{"formula": "rock-salt europium monotelluride", "observed": "Debye temperature = 189 K (single crystal, from elastic constants, from ultrasonic elastic constants at 77.6 K)", "xc": "B3LYP", "Debye temperature (Θ_D) [K]": 185}
{"formula": "iron trigallide", "sg": "#136", "observed": "Debye temperature = 382 K (single crystal, calorimetric, T^3 term of heat capacity below 3 K)", "xc": "r2SCANh", "Debye temperature (Θ_D) [K]": 445}
{"formula": "scheelite lithium yttrium tetrafluoride", "xc": "HSEsol", "Debye temperature (Θ_D) [K]": 434}
{"formula": "titanium aluminium carbide 312", "sg": "#194", "observed": "Debye temperature = 765 K (312 MAX phase, calorimetric)", "xc": "r2SCAN0", "Debye temperature (Θ_D) [K]": 848}
{"formula": "chalcopyrite CdSnAs2", "sg": "I-42d", "observed": "Debye temperature = 223 K (from elastic constants)", "xc": "DFT-HSE06", "Debye temperature (Θ_D) [K]": 239}
{"formula": "In3Ru", "sg": "#136", "observed": "Debye temperature = 258 K (single crystal, calorimetric, specific heat)", "xc": "r2SCAN0", "Debye temperature (Θ_D) [K]": 320}
{"formula": "Ba6Ge25 clathrate", "observed": "Debye temperature = 310 K (type-IX clathrate, calorimetric, heat capacity)", "xc": "DFT-HSE06", "remark": "perhaps far from converged in the k-mesh", "Debye temperature (Θ_D) [K]": 247}
{"formula": "alpha-scandium", "observed": "Debye temperature = 360 K (calorimetric, low-temperature limit)", "xc": "HSE06+D3", "Debye temperature (Θ_D) [K]": 436}
{"formula": "GGG", "sg": "#230", "observed": "Debye temperature = 512 K (garnet, single crystal, from elastic constants, from measured elastic constants, Brillouin scattering)", "xc": "HSEsol", "Debye temperature (Θ_D) [K]": 520}
{"formula": "Mg2Pb", "sg": "Fm-3m", "observed": "Debye temperature = 274 K", "xc": "DFT-HSE06", "Debye temperature (Θ_D) [K]": 268}
{"formula": "alpha-elemental chromium", "observed": "Debye temperature = 630 K (low-temperature value)", "xc": "B3LYP", "Debye temperature (Θ_D) [K]": 535}
{"formula": "L12 Rh3Ti", "observed": "Debye temperature = 526 K (calorimetric)", "xc": "B3LYP", "Debye temperature (Θ_D) [K]": 492}